[hybrid DFT (HSE06)] orthorhombic SrGaO(BO3) (space group Pccn, no. 56): calculated band gap Eg = 5.74 eV
[r2SCAN+rVV10] tetragonal Pd8AuBi (space group P4/m, no. 83): net magnetization = 0.00 μ_B/atom
[DFT (r2SCAN)] trigonal Zr2Sn2C (space group P-3m1, no. 164): enthalpy of formation = -0.48 eV per atom
[our DFT code (r2SCAN)] ZnTe with 10^17.4 arsenic dopant atoms per cubic centimetre, synthesized at 950 °C with the anion share set to 0.5: common logarithm of the number of holes per cubic centimeter = 18.45, chemical potential excess over saturation = -1.07 eV
[our DFT code (r2SCAN)] CuAlO2–CuGaO2 alloy (50% CuGaO2) doped with Mg to 10^20.7 cm⁻³, grown at 1050 °C, anion share 0.6, copper share 1 and a hydrogen partial pressure of 10^0 bar, with a post-growth anneal at 500 °C (remark: hydrogen from H2 or its compound with the anion, whichever gives it the lower chemical potential; in holes, at the solubility limit): log10 of the maximum achievable doping in cm⁻³ = 21.00
[VASP (PBEsol)] −0.6%-strained Si with B concentration 7×10¹³ cm⁻³ (remark: the next with an even envelope): level spacing ΔE (ground to next level) = 15.6 meV
[DFT (r2SCAN)] orthorhombic ScNiSn (space group Pnma, no. 62): D_calc = 6.84 g/cm3, decomposition energy ΔEd (compound minus competing phases) = -21 meV atom⁻¹, cohesive energy = 4.63 eV per atom, electronic density of states at the Fermi level N(EF) = 0.44 per eV per atom
[DFT (r2SCAN)] orthorhombic Sm3Y2Pd2Sb (space group Fmm2, no. 42), interstitial hydrogen atom (remark: 4f moments left out): binding energy of an extra hydrogen atom to the host lattice = 1.09 eV, ΔV on adding one H atom = 1.6 Å3, Δμ_tot of the cell upon incorporation of a single H atom = 0.00 Bohr magnetons
[r2SCAN+rVV10] monoclinic TlPb2Br4Cl3 (space group C2/m, no. 12), (40-1) slab (remark: may be polar): surface formation energy = 0.23 J/m2
[DFT (r2SCAN)] Ca2NH (space group Fd-3m): D_calc = 2.48 g/cm3, decomposition energy ΔEd (compound minus competing phases) = -44 meV atom⁻¹, cohesive energy = 3.77 eV per atom
[DFT (PBEsol)] tetragonal BaSr2TiO5 (space group P4/mmm, no. 123): mean surface energy of the equilibrium morphology = 0.59 J/m2, fractional area of the dominant set of symmetry-equivalent faces on the Wulff polyhedron = 56 %, Wulff shape flatness = 1.52, elongation ratio of the Wulff shape = 1, degree of sphericity of the equilibrium crystal habit = 0.79, formation energy E_f of 5 nm NPs = -2.934 eV per atom
[PBE surface energies in the Wulff construction] Ir3Ti (Strukturbericht L1_2) at 0.05 on the Ti-richness scale: percentage of dominant facets = 86.1 %
[r2SCAN+rVV10] tetragonal AgCuAl2Te4 (space group I-4, no. 82), (110) slab: semilocal electron affinity χ = E_vac − EC = 3.37 eV, semilocal ionisation potential IP = E_vac − EV = 5.16 eV
[DFT (r2SCAN)] tetragonal YBi3(AsO4)4 (space group P-4, no. 81): ε_STH − ε_VBM = 0.93 eV, self-trapping energy for holes = 0.18 eV
[r2SCAN+rVV10] orthorhombic InCl (space group Cmcm, no. 63): mean atomic volume = 28.9 Å^3/atom; vs measured: InCl (P213): volume 29.56 Å³/atom (diffraction)
[DFT (PBE)] A15 V3Pt (space group Pm-3n), (210) surface: surface formation energy = 2.66 J/m2
[DFT (r2SCAN)] monoclinic TiNb6S8 (space group P2/m, no. 10): calculated band gap Eg = 0.00 eV
[DFT (r2SCAN)] ThAu2Hg (space group Cmcm): calculated band gap Eg = 0.00 eV
[r2SCAN+rVV10] rhombohedral Hf6CBr12 (space group R-3, no. 148): enthalpy of formation = -1.42 eV per atom
[DFT (PBE)] orthorhombic Ca3Ni5In (space group Imma, no. 74): enthalpy of formation = -0.21 eV per atom
[DFT (r2SCAN)] trigonal CuS (space group P-3m1, no. 164), (0001) slab: surface formation energy = 0.09 J/m2
[DD-r2SCANH] calcite (CaCO3): calculated band gap Eg = 9.66 eV
[DFT (r2SCAN)] tetragonal LaRhCuSn2 (space group P4/nmm, no. 129): D_calc = 8.27 g/cm3, decomposition energy ΔEd (compound minus competing phases) = 11 meV atom⁻¹, cohesive energy = 4.60 eV per atom, electronic density of states at the Fermi level N(EF) = 0.47 per eV per atom
[DFT (r2SCAN)] hexagonal Mn2P: enthalpy of formation = -0.54 eV per atom